DFT results

DFT (LDA) gives Sn (Pm-3m) an atomic volume of 27.0 Å3/atom. When Sn (I41/amd) is measured, the volume is 27.06 Å³/atom (298 K, diffraction).